First-principles data

In the lab, Mo3Ga (Pm-3n) shows a = 4.938 Å (45 K, diffraction).
Task: estimate the HSE06 result for A15 Mo₃Ga.
Answer: lattice constant a 4.915 Å

In the lab, SrIn2As2 (P63/mmc) shows a = 4.222, c = 18.11 Å (hexagonal EuIn2P2 type, single crystal, 200 K, single-crystal X-ray diffraction).
Q: What does SCAN give for the strontium indium arsenide SrIn₂As₂ (P6₃/mmc)?
A: The lattice constant a is 4.247 Å and the lattice constant c is 18.081 Å.

Experimentally, NiSe2 (Pa-3) has a = 5.96 Å (pyrite).
Task: estimate the MS2 result for pyrite-type NiSe2 (Pa-3).
Answer: lattice constant a 5.998 Å

Task: estimate the G₀W₀@r2SCAN, plus r2SCAN's shift by spin-orbit coupling result for scheelite SrWO₄ (on the r2SCAN structure).
Answer: calculated least direct gap 7.03 eV

In experiments on CrB2 (P6/mmm), the C33 is 343.3 GPa (single crystal, 300 K, rectangular parallelepiped resonance), the C44 is 143.1 GPa (single crystal, 300 K, rectangular parallelepiped resonance) and the C66 is 233.2 GPa (single crystal, 300 K, rectangular parallelepiped resonance).
Q: What does revPBE give for AlB2-type CrB2 (P6/mmm)?
A: The elastic constant C33 is 403 GPa, the elastic constant C44 is 144 GPa and the elastic constant C66 is 227 GPa.

Q: What does HSE06, corrected for spin-orbit coupling give for NaYbP₂S₆ (P1̄)?
A: The formation energy is -0.9 eV/atom.

Q: What does r2SCAN give for the iridium silicide IrSi₃ (P6₃mc)?
A: The magnetic moment is 0.0 μB/atom.

Task: estimate the HSE06+D3 result for KYbSiS4 (P21).
Answer: spin moment of Yb 0.97 μB

Measurements on MnB (Pnma) find a volume of 8.59 Å³/atom (300 K, diffraction).
Task: estimate the r2SCAN0 result for beta-MnB.
Answer: volume 10 Å³/atom

Q: What does rVV10 give for CuSiO₃·H₂O dioptase?
A: The spin moment of Cu is 0.62 μB.

Task: estimate the SCAN result for monoclinic Cu₂GeS₃.
Answer: bulk modulus 84 GPa

When PdTe2 (P-3m1) is measured, the band gap is 0 eV (a metal, no gap).
Task: estimate the HSEsol result for 1T-PdTe₂.
Answer: calculated band gap 0.0 eV

Q: What does HSEsol give for Ce₁₅B₈N₂₅ (R3̄c)?
A: The magnetic moment is 0.2 μB/atom.

Task: estimate the r2SCAN+U result for zircon-type YCrO₄.
Answer: isotropic shear modulus 50.0 GPa, isotropic Young's modulus 134 GPa, isotropic Poisson's ratio 0.338, elastic constant C11 229 GPa, elastic constant C12 63.1 GPa and elastic constant C13 90.3 GPa

When AgI (F-43m) is measured, the static permittivity is 7 (zinc blende).
Task: estimate the PBE+D3 result for the silver iodide AgI (F4̄3m).
Answer: static dielectric constant 7

Task: estimate the vdW-DF-cx result for delta3-MoN.
Answer: magnetic moment 0.0 μB/atom

Q: What does RPBE give for BaCuTeF (P4/nmm)?
A: The volume is 25 Å³/atom.

Task: estimate the r2SCAN+rVV10 result for C16 Zr₂Ni (I4/mcm).
Answer: magnetic moment 0.0 μB/atom

Measurements on CuSO4 (Pnma) find an ordered moment of 0.83 μB (for Cu, 4.2 K).
Q: What does optB86b-vdW give for chalcocyanite (CuSO₄)?
A: The spin moment of Cu is 0.57 μB.

Q: What does revTPSS give for the rubidium copper titanium sulfide Rb₂Cu₂TiS₄ (P4₂/mcm)?
A: The calculated least direct gap is 1.86 eV.

As measured, Tl2TeI6 (P21/c) has a volume of 40.12 Å³/atom (diffraction).
Q: What does r2SCAN give for Tl₂TeI₆ (P2₁/c)?
A: The volume is 42 Å³/atom.

Experiment gives BaYb2CuO5 (Pnma) a = 12.065, b = 5.615, c = 7.057 Å (diffraction, on the paper's own axes).
Q: What does r2SCAN+rVV10 give for the barium ytterbium copper oxide BaYb₂CuO₅ (Pnma)?
A: The lattice constant a is 11.984 Å, the lattice constant b is 5.578 Å and the lattice constant c is 7.038 Å.

When Ni4B3 (Pnma) is measured, the volume is 8.36 Å³/atom (diffraction).
Q: What does rVV10 give for the nickel boride Ni₄B₃ (Pnma)?
A: The volume is 9 Å³/atom.

Q: What does r2SCANh give for the La-Au compound LaAu (Pnma)?
A: The formation energy is -0.9 eV/atom.

Q: What does BEEF-vdW, with its ensemble's spread give for L12 TmIn₃?
A: The formation energy is -0.3 eV/atom.

Measurements on NaAl11O17 (P63/mmc) find a C33 of 245 GPa (beta alumina, single crystal, inelastic neutron scattering), a C44 of 45 GPa (beta alumina, single crystal, optical interferometry) and a C66 of 108 GPa (beta alumina, single crystal, optical interferometry).
Task: estimate the r2SCANh result for NaAl11O17 (P63/mmc).
Answer: elastic constant C33 282 GPa, elastic constant C44 41.3 GPa and elastic constant C66 109 GPa

Measurements on HgF2 (Fm-3m) find a = 5.55 Å (fluorite type (C1)).
Task: estimate the vdW-DF2 result for fluorite-type HgF₂.
Answer: lattice constant a 5.736 Å

Measurements on Si3N4 (Fd-3m) find a formation enthalpy of -776 kJ/mol (powder, oxide melt drop solution calorimetry).
Task: estimate the AM05 result for γ-Si3N4 (Fd-3m).
Answer: formation energy -1.1 eV/atom

In experiments on Na2S (Fm-3m), the formation enthalpy is -372 kJ/mol (cubic, 298 K).
Task: estimate the SCAN result for antifluorite Na₂S (Fm3̄m).
Answer: formation energy -1.3 eV/atom

Q: What does B3LYP give for orthorhombic CuFe₂S₃?
A: The isotropic shear modulus is 24.5 GPa, the isotropic Young's modulus is 64.5 GPa, the isotropic Poisson's ratio is 0.316, the elastic constant C11 is 93.9 GPa, the elastic constant C12 is 34.4 GPa and the elastic constant C13 is 37.9 GPa.

In the lab, EuO (Fm-3m) shows a Debye temperature of 350 K (single crystal, from elastic constants, from ultrasonic elastic constants at 78 K).
Q: What does rVV10 give for EuO (Fm-3m)?
A: The longitudinal speed of sound is 4.73 km/s, the transverse speed of sound is 2.75 km/s and the Debye temperature is 357 K.

When CoNb2O6 (Pbcn) is measured, the static permittivity is 20.5 (ceramic, at microwave frequency).
Task: estimate the PBE result for the cobalt niobium oxide CoNb₂O₆ (Pbcn).
Answer: static dielectric constant 31